{"compound": "La₆LuO₁₂Y", "space_group": "R-3, No. 148", "method": "MACE-MPA-0 (machine-learned potential)", "isotropic shear modulus μ (Hill approximation) [GPa]": 43.82, "VRH Young's modulus [GPa]": 116.0, "elastic stiffness coefficient c11 [GPa]": 184.0, "elastic stiffness coefficient c12 [GPa]": 75.07, "elastic stiffness coefficient c13 [GPa]": 87.12, "elastic stiffness coefficient c33 [GPa]": 132.7}
{"compound": "HfN₆Nb₂Zr₃", "space_group": "P-6m2, No. 187", "method": "MACE-MPA-0 (machine-learned potential)", "isotropic shear modulus μ (Hill approximation) [GPa]": 160.8, "VRH Young's modulus [GPa]": 408.2, "elastic stiffness coefficient c11 [GPa]": 521.7, "elastic stiffness coefficient c12 [GPa]": 167.1, "elastic stiffness coefficient c13 [GPa]": 184.6, "elastic stiffness coefficient c33 [GPa]": 544.3}
{"compound": "AsGaMo", "space_group": "I4mm, No. 107", "method": "PET-OMat-S (machine-learned potential)", "isotropic shear modulus μ (Hill approximation) [GPa]": 121.2, "VRH Young's modulus [GPa]": 283.5, "elastic stiffness coefficient c11 [GPa]": 301.2, "elastic stiffness coefficient c12 [GPa]": 100.3, "elastic stiffness coefficient c13 [GPa]": 57.65, "elastic stiffness coefficient c33 [GPa]": 262.8}
{"compound": "AsGa₃In₃Sb₅", "space_group": "Cm, No. 8", "method": "PET-MAD-S 1.6 (machine-learned potential)", "isotropic shear modulus μ (Hill approximation) [GPa]": 24.77, "VRH Young's modulus [GPa]": 63.11, "frequency of the highest optical mode at Γ in the computed cell [1/cm]": 223.5, "enthalpy of mixing ΔH_mix from the R3m end members InGaSb₂ and InGaAs₂ [meV/atom]": -2.997, "polycrystalline Poisson's ratio ν (Hill average)": 0.274, "calculated Vickers hardness (empirical relation) [GPa]": 3.741}
{"compound": "ordered AlAs₀.₂₅P₀.₇₅", "space_group": "Pm, No. 6", "method": "GFN1-xTB (tight binding)", "isotropic shear modulus μ (Hill approximation) [GPa]": 24.12, "VRH Young's modulus [GPa]": 61.28, "frequency of the highest optical mode at Γ in the computed cell [1/cm]": 409.5, "enthalpy of mixing ΔH_mix from the R-3m end members AlP and AlAs [meV/atom]": -15.12, "polycrystalline Poisson's ratio ν (Hill average)": 0.270, "calculated Vickers hardness (empirical relation) [GPa]": 3.642}
{"compound": "Zn2ScGa3O8", "space_group": "R-3m", "method": "MACE-MPA-0+D3(BJ) (machine-learned potential)", "isotropic shear modulus μ (Hill approximation) [GPa]": 69.96, "VRH Young's modulus [GPa]": 185.0, "frequency of the highest optical mode at Γ in the computed cell [1/cm]": 649.9, "enthalpy of mixing ΔH_mix from the Fd-3m end members ZnGa₂O₄ and ZnSc₂O₄ [meV/atom]": 28.46, "polycrystalline Poisson's ratio ν (Hill average)": 0.322, "polycrystalline longitudinal sound velocity [km/s]": 6.940}
{"compound": "AsIn₄P₂Sb", "space_group": "P-42m, No. 111", "method": "PET-MAD-S 1.6 (machine-learned potential)", "isotropic shear modulus μ (Hill approximation) [GPa]": 25.22, "VRH Young's modulus [GPa]": 65.89, "frequency of the highest optical mode at Γ in the computed cell [1/cm]": 290.6, "enthalpy of mixing ΔH_mix from the P-43m end members In₄P₃Sb and In₄As₃Sb [meV/atom]": 0.371, "polycrystalline Poisson's ratio ν (Hill average)": 0.306, "calculated Vickers hardness (empirical relation) [GPa]": 3.809}
{"compound": "Cl₂H₄LiNaO₂", "space_group": "Cmcm, No. 63", "method": "SevenNet-0 (machine-learned potential)", "isotropic shear modulus μ (Hill approximation) [GPa]": 10.31, "VRH Young's modulus [GPa]": 26.36, "frequency of the highest optical mode at Γ in the computed cell [1/cm]": 3389, "polycrystalline Poisson's ratio ν (Hill average)": 0.278, "polycrystalline longitudinal sound velocity [km/s]": 4.391, "vt (polycrystal) [km/s]": 2.433}
{"compound": "AlAsGaSb", "space_group": "R3m, No. 160", "method": "MACE-MPA-0 (machine-learned potential)", "isotropic shear modulus μ (Hill approximation) [GPa]": 27.97, "VRH Young's modulus [GPa]": 72.01, "elastic stiffness coefficient c11 [GPa]": 101.1, "elastic stiffness coefficient c12 [GPa]": 38.49, "elastic stiffness coefficient c13 [GPa]": 29.98, "elastic stiffness coefficient c33 [GPa]": 109.2}
{"compound": "rock-salt SnTe", "space_group": "Fm-3m", "method": "DFT-PBE", "isotropic shear modulus μ (Hill approximation) [GPa]": 27.55, "VRH Young's modulus [GPa]": 67.57, "elastic stiffness coefficient c11 [GPa]": 116.0, "elastic stiffness coefficient c12 [GPa]": 3.73, "elastic stiffness coefficient c44 [GPa]": 16.35, "polycrystalline Poisson's ratio ν (Hill average)": 0.226, "observed": "shear modulus 20.8 GPa (isotropic average of measured elastic constants), Young's modulus 51.2 GPa (ultrasonic pulse echo), C11 112.5 GPa (298 K), C12 2.1 GPa (cubic, 293 K), C44 11.33 GPa (rock salt, 300 K), Poisson's ratio 0.267 (isotropic average of measured elastic constants)"}
{"compound": "C₂SiTi", "space_group": "P3m1, No. 156", "method": "DFT-PBE", "isotropic shear modulus μ (Hill approximation) [GPa]": 77.25, "VRH Young's modulus [GPa]": 202.8, "elastic stiffness coefficient c11 [GPa]": 329.0, "elastic stiffness coefficient c12 [GPa]": 109.6, "elastic stiffness coefficient c13 [GPa]": 104.6}
{"compound": "barium zirconate", "space_group": "I4/mcm, No. 140", "method": "SevenNet-l3i5+D3(BJ) (machine-learned potential)", "isotropic shear modulus μ (Hill approximation) [GPa]": 67.77, "VRH Young's modulus [GPa]": 176.3, "elastic stiffness coefficient c11 [GPa]": 248.6, "elastic stiffness coefficient c12 [GPa]": 89.32, "elastic stiffness coefficient c13 [GPa]": 88.50, "elastic stiffness coefficient c33 [GPa]": 301.8, "observed": "BaZrO3 (Pm-3m): shear modulus 97.2 GPa (polycrystal, 96% dense, 298 K), Young's modulus 240.5 GPa (polycrystal, 96% dense, 298 K)"}
{"compound": "S₄SnZr", "space_group": "P2/m, No. 10", "method": "MACE-MPA-0+D3(BJ) (machine-learned potential)", "isotropic shear modulus μ (Hill approximation) [GPa]": 24.42, "VRH Young's modulus [GPa]": 62.49, "polycrystalline Poisson's ratio ν (Hill average)": 0.279}
{"compound": "Ge₈HfNb₂Ti", "space_group": "C222, No. 21", "method": "PET-OMat-S (machine-learned potential)", "isotropic shear modulus μ (Hill approximation) [GPa]": 82.78, "VRH Young's modulus [GPa]": 203.8, "frequency of the highest optical mode at Γ in the computed cell [1/cm]": 283.1, "enthalpy of mixing ΔH_mix from the F222 end members TiNbGe₄ and HfNbGe₄ [meV/atom]": -0.179, "polycrystalline Poisson's ratio ν (Hill average)": 0.231, "polycrystalline longitudinal sound velocity [km/s]": 5.375}
{"compound": "FeNiPt", "space_group": "Imm2, No. 44", "method": "EAM (force field)", "isotropic shear modulus μ (Hill approximation) [GPa]": 48.58, "VRH Young's modulus [GPa]": 134.4, "polycrystalline Poisson's ratio ν (Hill average)": 0.384, "polycrystalline longitudinal sound velocity [km/s]": 4.232, "vt (polycrystal) [km/s]": 1.839, "elastic-constant Debye temperature TD [K]": 270.6}
{"compound": "As₂Ni₄Ti", "space_group": "P4₂/mnm, No. 136", "method": "PET-OMat-S (machine-learned potential)", "isotropic shear modulus μ (Hill approximation) [GPa]": 53.04, "VRH Young's modulus [GPa]": 143.9, "elastic stiffness coefficient c11 [GPa]": 204.8, "elastic stiffness coefficient c12 [GPa]": 143.6, "elastic stiffness coefficient c13 [GPa]": 140.2, "elastic stiffness coefficient c33 [GPa]": 250.8}
{"compound": "AlGaNiRu", "space_group": "P4mm, No. 99", "method": "PET-OMat-S (machine-learned potential)", "isotropic shear modulus μ (Hill approximation) [GPa]": 81.92, "VRH Young's modulus [GPa]": 211.5, "elastic stiffness coefficient c11 [GPa]": 246.8, "elastic stiffness coefficient c12 [GPa]": 130.7, "elastic stiffness coefficient c13 [GPa]": 120.6, "elastic stiffness coefficient c33 [GPa]": 280.5}
{"compound": "BiSbSeTe₂", "space_group": "R3m, No. 160", "method": "PET-OMAD-S+D3(BJ) (machine-learned potential)", "isotropic shear modulus μ (Hill approximation) [GPa]": 25.88, "VRH Young's modulus [GPa]": 66.00, "elastic stiffness coefficient c11 [GPa]": 78.25, "elastic stiffness coefficient c12 [GPa]": 25.26, "elastic stiffness coefficient c13 [GPa]": 40.11, "elastic stiffness coefficient c33 [GPa]": 74.06}
{"compound": "CHf₂N₂Zr", "space_group": "Imm2, No. 44", "method": "SevenNet-0 (machine-learned potential)", "isotropic shear modulus μ (Hill approximation) [GPa]": 113.8, "VRH Young's modulus [GPa]": 295.1}
{"compound": "LaSe₄Y₃", "space_group": "Pm-3m, No. 221", "method": "PET-OMAD-S (machine-learned potential)", "isotropic shear modulus μ (Hill approximation) [GPa]": 25.19, "VRH Young's modulus [GPa]": 68.57, "frequency of the highest optical mode at Γ in the computed cell [1/cm]": 224.1, "enthalpy of mixing ΔH_mix from the Fm-3m end members LaSe and YSe [meV/atom]": 27.69, "polycrystalline Poisson's ratio ν (Hill average)": 0.361}
{"compound": "N₆Nb₃TaV₂", "space_group": "P3m1, No. 156", "method": "MACE-MPA-0 (machine-learned potential)", "isotropic shear modulus μ (Hill approximation) [GPa]": 131.4, "VRH Young's modulus [GPa]": 348.1, "elastic stiffness coefficient c11 [GPa]": 554.0, "elastic stiffness coefficient c12 [GPa]": 222.2, "elastic stiffness coefficient c13 [GPa]": 193.2, "elastic stiffness coefficient c33 [GPa]": 653.1}
{"compound": "Cu6Br2FI3", "space_group": "P31m", "method": "GFN1-xTB (tight binding)", "isotropic shear modulus μ (Hill approximation) [GPa]": 12.00, "VRH Young's modulus [GPa]": 33.25, "frequency of the highest optical mode at Γ in the computed cell [1/cm]": 236.2}
{"compound": "ordered Ga₀.₈Al₀.₂P", "space_group": "R3m, No. 160", "method": "MACE-MPA-0 (machine-learned potential)", "isotropic shear modulus μ (Hill approximation) [GPa]": 41.53, "VRH Young's modulus [GPa]": 106.8, "elastic stiffness coefficient c11 [GPa]": 145.9, "elastic stiffness coefficient c12 [GPa]": 56.60, "elastic stiffness coefficient c13 [GPa]": 47.08, "elastic stiffness coefficient c33 [GPa]": 152.6}
{"compound": "As₂Na₂Pd", "space_group": "Cmcm, No. 63", "method": "PET-MAD-S 1.6+D3(BJ) (machine-learned potential)", "isotropic shear modulus μ (Hill approximation) [GPa]": 12.65, "VRH Young's modulus [GPa]": 33.43, "polycrystalline Poisson's ratio ν (Hill average)": 0.322, "polycrystalline longitudinal sound velocity [km/s]": 3.212, "vt (polycrystal) [km/s]": 1.647, "elastic-constant Debye temperature TD [K]": 197.4}